Mg2Si (space group Fm-3m)
functional: PET-OMat-S (machine-learned potential)
volume per atom: 21.5 Å³ per atom
expt.: volume = 21.22 Å³/atom (diffraction)